crystal & space group & case & theory & remark & result & experiment \\
\hline
MgPt$_{8}$ & I4/mmm, tetragonal & - & r²SCAN & - & length of lattice vector a 8.349 angstrom; lattice constant c 3.927 angstrom; crystal density 19.23 g cm⁻³; average distance from each atom to its closest neighbor 2.750 angstrom; shortest interatomic distance 2.742 angstrom & - \\
Pt$_{2}$GeSn & Pmmn, orthorhombic & (100)-oriented surface, 11.9 Å film & optB88-vdW & doubtful & density of states within about 0.2 eV of the Fermi energy 0.432 states/eV per atom & - \\
Nb$_{14}$VSn & P4/mmm, tetragonal & Ta on the Nb site (site 3 of 5), 1 in 28 & optB88-vdW & doubtful: it includes the strain energy of another functional's geometry & substitution energy E$_{sub}$ 0.05 eV & - \\
BaCuBi & I4$_{1}$md, tetragonal & (110)-oriented surface, 5.0 Å film & r²SCAN & - & surface energy σ 0.53 J m-2 & - \\
Hf$_{3}$NbAg$_{4}$Ge$_{8}$ & I4mm, tetragonal & - & GGA-PBEsol & - & average volume per atom 17.1 Å³ per atom & - \\
MnAu7 & C2/m & Ni substituting for Mn, 1 in 4 & GGA-PBEsol & - & length of lattice vector a 5.727 angstrom; unit-cell parameter b 5.720 angstrom; lattice constant c 8.585 angstrom; average distance from the dopant site to its 12 nearest neighbors 2.815 angstrom; change in average atomic volume -0.724 % & - \\
InGa$_{3}$P$_{2}$Sb$_{2}$ & R3m, rhombohedral & neutral Sb-site vacancy (next to 1 Ga and 3 In), 32-atom cell & GGA-PBEsol & doubtful: the moment doesn't fit the electron count, so bands are partly filled on this k-mesh & net spin magnetic moment per cell 0.652 μB; maximum spin magnetic moment on a single atom 0.071 μB & - \\
AgAl$_{2}$Cu$_{2}$ & P4/m, tetragonal & - & GGA-PBEsol & - & density of states within about 0.4 eV of the Fermi energy 0.205 states/eV per atom & - \\
Zr$_{2}$Ni$_{2}$P$_{3}$ & P$\bar{1}$, triclinic & Pt on the Ni site (site 1 of 2), 1 in 8 & HSE & doubtful: it includes the strain energy of another functional's geometry & substitution energy E$_{sub}$ 0.27 eV & - \\
AgBiSF$_{2}$ & Cmcm, orthorhombic & (110)-oriented surface, 11.0 Å film & vdW-DF-cx & doubtful: it includes the strain energy of another functional's geometry & surface energy σ 0.41 J m-2 & - \\
Al2PSb & Pmc21 & (010) surface, 14.2 Å film & SCAN+rVV10 & - & IP 4.83 eV & - \\
Bi$_{2}$Pd & Fm$\bar{3}$m, cubic & - & GGA-PBEsol & - & formation energy per atom -0.27 eV/atom & - \\
CaHgGe & P4/nmm, tetragonal & - & HSE & - & computed E$_{g}$ 0.00 eV & - \\
ScVO3 & R-3 & (11-20) surface, 10.3 Å film & AM05 & - & work function 3.44 eV & - \\
Sr3PdP4 & Immm & - & GGA-PBEsol & - & density of states within about 0.4 eV of the Fermi energy 0.300 states/eV per atom & - \\
In$_{5}$P$_{4}$Sb & Imm2, orthorhombic & (010)-oriented surface, 10.6 Å film & HSE & - & average distance from each atom to its closest neighbor 2.566 angstrom; film thickness (nucleus to nucleus) 9.045 angstrom; shortest interatomic distance 2.532 angstrom & - \\
Hf$_{5}$Zn$_{3}$ & P4/mmm, tetragonal & (110)-oriented surface, 11.3 Å film & WC & - & computed E$_{g}$ 0.00 eV & - \\
MnPtPd$_{2}$ & P4/mmm, tetragonal & Co on the Mn site, 1 in 8 & GGA-PBEsol & - & density of states within about 0.4 eV of the Fermi energy 0.987 states/eV per atom; electron spin polarization in an energy window around E$_{F}$ 7.25 %; net spin magnetic moment per cell 33.57 μB; maximum spin magnetic moment on a single atom 3.849 μB & - \\
Y2RhPd & P4/mmm & Pt substituting for Pd, 1 in 8 & r²SCAN+rVV10 & - & substitution energy E$_{sub}$ -0.80 eV & - \\
Zn$_{8}$S$_{4}$Se$_{3}$Te & Pmm2, orthorhombic & neutral Se-site vacancy (site 2 of 2), 32-atom cell & DD-RSH-CAM & - & computed largest gap near E$_{F}$ 2.393 eV; computed HOMO-LUMO gap 2.393 eV & - \\
HfNb3CN2 & Imm2 & - & LDA & - & density of states within about 0.2 eV of the Fermi energy 0.451 states/eV per atom & - \\
Y2Rh2Au & P4/mbm & (100) surface, 3.6 Å film & r²SCAN & - & surface energy σ 1.39 J m-2 & - \\
B2 RhIn & - & Bi on the Rh site, 1 in 16 & GGA-PBEsol & - & density of states within about 0.4 eV of the Fermi energy 0.523 states/eV per atom & - \\
In$_{2}$GaAl$_{2}$As$_{5}$ & Imm2, orthorhombic & (010)-oriented surface, 6.2 Å film & HSE & - & surface energy σ 0.71 J m-2 & - \\
CsHg$_{2}$InSe$_{4}$ & I222, orthorhombic & (010)-oriented surface, 12.6 Å film & SOGGA & - & IP 5.60 eV & - \\
Mg2Sc3Pd3 & P63/mcm & Lu substituting for Sc, 1 in 12 & GGA-PBEsol & - & substitution energy E$_{sub}$ -0.06 eV & - \\
La2PbI2 & R-3m & sheet, 2 layers & HSE06+D3 & - & cleavage energy 0.14 J m-2 & - \\
V$_{5}$Cr & Cmmm, orthorhombic & Mn on the vanadium site (site 2 of 3), 5% Mn & HSE & - & density of states within about 0.4 eV of the Fermi energy 0.769 states/eV per atom & - \\
In$_{3}$Al$_{2}$P$_{5}$ & Cm, monoclinic & - & HSE & - & computed smallest direct gap 2.271 eV & In3Al2P5 (alloy, P63mc): band gap = 2.23 eV (nanostructure, 300 K, photoluminescence) \\
Ir16SiO31 & R3 & - & GGA-PBEsol & - & length of lattice vector a 13.99 angstrom; lattice constant c 8.320 angstrom & - \\
Fe$_{3}$Al & Fm$\bar{3}$m, cubic & neutral H interstitial defect, 32-atom cell & r²SCAN+rVV10 & - & density of states within about 0.4 eV of the Fermi energy 0.725 states/eV per atom; electron spin polarization in an energy window around E$_{F}$ -53.57 %; net spin magnetic moment per cell 58.77 μB; maximum spin magnetic moment on a single atom 2.685 μB & - \\
TlHgInCl6 & P312 & neutral Li interstitial, 27-atom cell & r²SCAN & doubtful: the moment doesn't fit the electron count, so bands are partly filled on this k-mesh & computed largest gap near E$_{F}$ 2.519 eV; computed HOMO-LUMO gap 0.000 eV & - \\